Simulation summary

| Formula | Symmetry | Case | Functional | Remark | Result | measured |
|---|---|---|---|---|---|---|
| trigonal Ca2BiI | P3m1, no. 156 | - | DFT-LDA | - | theoretical bandgap energy 1.6 eV | - |
| Li2ZnGeTe4 | I-42m | - | r2SCAN meta-GGA | doubtful | directionally averaged hole effective mass (harmonic mean) 0.363 m_0 | - |
| orthorhombic MoRh5 | Cmmm, no. 65 | - | r2SCAN meta-GGA | - | incompressibility 283 GPa | - |
| LaCo2Ge2 | I4/mmm | - | r2SCAN meta-GGA | without LO-TO splitting | highest phonon wavenumber at q = 0 (without LO–TO splitting) 283 cm-1 | - |
| orthorhombic Rb2AgAuCl5F | Fmm2, no. 42 | - | ωB97X | - | theoretical min. direct gap 6.345 eV | - |
| rhombohedral CdIn2S4 | R3m, no. 160 | - | PET-OMAD-S+D3(BJ) (machine-learned potential) | - | atomic volume 23 Å³/atom | CdIn2S4 (Fd-3m): volume = 22.48 Å³/atom (diffraction) |
| orthorhombic La2CuO4 | Cmce, no. 64 | biaxially strained by +2% in the (001) plane | r2SCAN meta-GGA | - | atomic volume 14 Å³/atom | unstrained La2CuO4 (Cmce): volume = 13.58 Å³/atom (diffraction) |
| orthorhombic SnSi3O8 | Cmmm, no. 65 | - | rigid-ion Morse (force field) | - | atomic volume 9 Å³/atom | - |
| hexagonal Ti4AuAsC2 | P-6m2, no. 187 | - | DFT (PBEsol) | - | density of states N(E) averaged over approximately EF ± 0.2 eV 0.694 states/eV per atom | - |
| orthorhombic Mg2Pb3S3Se2 | Imm2, no. 44 | at 2 GPa | DFT (PBEsol) | - | atomic volume 23 Å³/atom | - |
| monoclinic Rb4CuAu3O8 | Cm, no. 8 | at 2 GPa | HSE06 hybrid DFT | - | lattice parameter a 8.838 angstrom; cell length b 11.70 angstrom; c-axis length 6.529 angstrom; D_calc 5.878 g/cm³; nearest-neighbor distance averaged over all atoms 2.131 angstrom; shortest center-to-vertex distance in the Rb coordination polyhedron 2.747 angstrom | - |
| hexagonal Hf3CdC2 | P6_3/mmc, no. 194 | biaxially strained by +2.4% in the (11-20) plane | DFT (PBEsol) | - | atomic volume 16 Å³/atom | - |
| trigonal Mo2TiS6 | P-31m, no. 162 | - | r2SCAN meta-GGA | - | density of states N(E) averaged over approximately EF ± 0.2 eV 0.471 states/eV per atom | - |
| orthorhombic Sr2In2S5 | Ima2, no. 46 | - | r2SCAN meta-GGA | - | D_calc 3.979 g/cm³; nearest-neighbor distance averaged over all atoms 2.598 angstrom; lattice parameter a 18.14 angstrom; cell length b 7.419 angstrom; c-axis length 7.009 angstrom; mean radius of the first coordination shell around the sulfur site 2.690 angstrom | - |
| BaAs3 | P21/c | - | DFT (PBEsol) | - | median optical excitation energy 2.748 eV | - |
| rhombohedral Ga5N2PSb2 | R3m, no. 160 | - | PET-MAD-S 1.6 (machine-learned potential) | - | elastic stiffness c44 31.90 GPa; Poisson's ratio (Voigt–Reuss–Hill average) 0.344; aggregate compressional wave velocity VP 4.394 km s⁻¹; polycrystalline shear wave velocity 2.142 km s⁻¹; ΘD (elastic) 266.3 K | - |